Q: What does DFT (LDA) give for Ni (Fm-3m)?
A: The θ_D^el is 528.2 K.
Experiment gives it a Debye temperature of 450 K (face-centered cubic, calorimetric, low-temperature specific heat).

Task: estimate the DFT (LDA) result for wurtzite MgO (P63mc) (on the lattice of ZnO).
Answer: θ_D^el 618.2 K
Experimentally, unstrained MgO (Fm-3m) has a Debye temperature of 936 K (298 K, from elastic constants).

Task: estimate the DFT-PBE result for Li2PtH4 (I4/mmm).
Answer: θ_D^el 272.6 K

Q: What does MACE-MPA-0+D3(BJ) (machine-learned potential) give for rutile HfO2 (No. 136)?
A: The θ_D^el is 477.8 K.
Experimentally, HfO2 (P21/c) has a Debye temperature of 484 K (polycrystal, from elastic constants, from sonic-resonance elastic moduli).

Q: What does DFT (LDA) give for AgAl (No. 166)?
A: The θ_D^el is 288.3 K.

Q: What does DFT-PBE give for CaMg2As2 (P-3m1)?
A: The θ_D^el is 375.4 K.

Task: estimate the DFT-PBEsol result for L12 NbRh3.
Answer: θ_D^el 512.8 K

Task: estimate the DFT-PBEsol result for B4AlNAs4 (No. 160).
Answer: θ_D^el 679.2 K

Task: estimate the DFT-PBE result for BaMnPBi (No. 139).
Answer: θ_D^el 226.9 K

Task: estimate the DFT-PBE result for TaNbN2 (Imm2).
Answer: θ_D^el 684.8 K and harmonic average of the effective mass of holes over crystal directions 0.176 mₑ

Q: What does DFT-PBE give for Mo3B (No. 63)?
A: The θ_D^el is 491.5 K.

Q: What does MACE-MPA-0 (machine-learned potential) give for zinc-blende CdO?
A: The θ_D^el is 221.2 K.
When CdO (NaCl structure, Fm-3m) is measured, the Debye temperature is 255 K (diffraction, divalent-ion scattering factors, X-ray Debye-Waller factors).

Task: estimate the DFT-PBE result for ScInO3 (No. 167).
Answer: θ_D^el 463.7 K

Q: What does DFT-PBE give for orthorhombic KNbO3?
A: The θ_D^el is 443.9 K.

Q: What does PET-MAD-S 1.6+D3(BJ) (machine-learned potential) give for In6PAs3Sb2 (No. 25)?
A: The θ_D^el is 225.2 K.

Q: What does DFT-PBE give for CdZn3O4 (Amm2)?
A: The θ_D^el is 329.9 K.

Q: What does DFT-PBE give for bcc Fe (Im-3m) (remark: doubtful)?
A: The θ_D^el is 441.6 K.
In experiments on Fe (Im-3m), the Debye temperature is 453 K (calorimetric, fitted to heat capacity curve).

Task: estimate the PBEsol+D3(BJ)-ATM result for ordered InGa0.5Al0.5O3 (No. 187).
Answer: θ_D^el 545.1 K

Task: estimate the DFT-PBE result for NiAs-type PtBi.
Answer: θ_D^el 169.2 K
As measured, it has a Debye temperature of 157.6 K (single crystal, calorimetric, T^3 term of the low-temperature heat capacity in 0.1 T).

Q: What does DFT-r2SCAN give for monoclinic ZrO2 (P21/c)?
A: The θ_D^el is 581.9 K.

Task: estimate the DFT-r2SCAN result for YSc2In2N5 (No. 44).
Answer: θ_D^el 611.3 K

Q: What does GFN1-xTB (tight binding) give for ordered Ga0.8Al0.2As (No. 119)?
A: The θ_D^el is 283.5 K.

Q: What does DFT-PBE give for K2MgFeF6 (No. 12)?
A: The θ_D^el is 396.7 K.

Q: What does DFT-PBE give for K6ZnTe4 (No. 186)?
A: The θ_D^el is 153.5 K.

Task: estimate the DFT-PBE result for PtMnSi (No. 216).
Answer: θ_D^el 232.3 K
In the lab, PtMnSi (orthorhombic TiNiSi-type, Pnma) shows a Debye temperature of 314 K (calorimetric, relaxation calorimetry).

Task: estimate the PET-OMat-S (machine-learned potential) result for Ga4P2AsSb (Cm).
Answer: θ_D^el 330.8 K

Q: What does GFN1-xTB (tight binding) give for PbSi7C8 (No. 156)?
A: The θ_D^el is 763.0 K.

Task: estimate the DFT-PBE result for fcc Co.
Answer: θ_D^el 499.8 K
In the lab, it shows a Debye temperature of 410 K (cubic).

Q: What does LAK give for 2H-GaAs?
A: The θ_D^el is 350.0 K.
In the lab, GaAs (zincblende, F-43m) shows a Debye temperature of 346 K (from elastic constants).

Task: estimate the DFT-PBEsol result for ordered Ti0.5Zr0.5C (No. 123).
Answer: θ_D^el 792.0 K

Task: estimate the rVV10 result for PbAs2S2Te2 (No. 166).
Answer: θ_D^el 218.8 K

Q: What does DFT-PBE give for Pb2ZrSnO6 (No. 8)?
A: The θ_D^el is 359.9 K.